Simulation summary

Experiment gives Al2O3 (sapphire, R-3c) a band gap of 8.86 eV (perpendicular orientation). Within r²SCAN+rVV10, bixbyite alumina (space group Ia-3, No. 206) is found to have a calculated direct band gap of 6.013 eV. Within LDA, Si3P4 (space group I-43d, No. 220) is found to have a lowest zone-centre optic mode frequency (negative when imaginary) of 66.68 cm^-1. A sheet of Bi2S3 (on the lattice of Bi2Se3) was studied in r²SCAN+D3(BJ), where its conduction band minimum below the vacuum level equals 4.60 eV. Si2GeSn (space group P3m1, No. 156) was studied in GFN1-xTB (tight binding), where its volume equals 24.9 A^3/atom. Mg (space group Im-3m) was studied in PBEsol+SOC (remark: doubtful), where its average band velocity magnitude at E_F equals 10.97 10⁵ m/s. Within r²SCAN+rVV10, TiMo3S8 (space group P-6m2) (-2% biaxial strain in the (0001) plane) (remark: doubtful: the average over energy may be far from the value at the Fermi level itself, and can even change the other way) is found to have an electronic DOS in a window of about ±0.4 eV centered on the Fermi energy of 0.112 states/eV per atom. TaMoC2 (space group R-3m) (+1.2% biaxial strain in the (10-10) plane) was studied in r²SCAN, where its electronic density of states at the Fermi level N(E_F) equals 0.423 states/eV per atom and its average band velocity magnitude at E_F equals 6.334 10⁵ m/s. zinc-blende tin carbide was studied in GGA-PBEsol, where its Poisson's ratio (Voigt–Reuss–Hill average) equals 0.233, its empirically predicted hardness H_V equals 13.35 GPa, its longitudinal wave speed c_L in a polycrystal equals 6.098 km/s, its transverse sound velocity v_t of the polycrystalline aggregate equals 3.598 km/s and its θ_D from the mean sound velocity equals 472.1 K. Pt3Fe3ScP4 (space group Amm2, No. 38) (spins ferromagnetic) was studied in GGA-PBE, where its volume equals 13.5 A^3/atom. LaLuAl2O6 (space group I-42m) (+2% biaxial strain in the (001) plane) was studied in GGA-PBEsol, where its electron band mass equals 0.76 m_0. Sn2Ba2O5S (space group Pmmm, No. 47) was studied in GGA-PBE (remark: doubtful), where its electronic DOS in a window of about ±0.2 eV centered on the Fermi energy equals 0.058 states/eV per atom. When ZnSiO3 (C2/c) is measured, the volume is 11.05 Å³/atom (diffraction). Within GGA-PBEsol, zinc metasilicate (space group Ibam, No. 72) is found to have a volume of 14.1 A^3/atom.